MoN [P6_3/mmc] by HISS -> atomic volume 9.7 Å³ per atom [experimental value: MoN (P63mc): volume = 10.01 Å³/atom (diffraction)]
Mg4HgS5 [R3m] by PET-MAD-S 1.6 (machine-learned potential) -> minimum optical phonon frequency ω_min at the Γ point (imaginary modes negative) 29.49 1/cm, mean κ_lat (T = 300 K) 6.426 W/(m K), κL perpendicular to c at 300 K 9.015 W/(m K), κL along the c axis at 300 K 1.247 W/(m K), lattice thermal conductivity (κxx + κyy + κzz)/3 at 300 K with one isotope per element 6.677 W/(m K)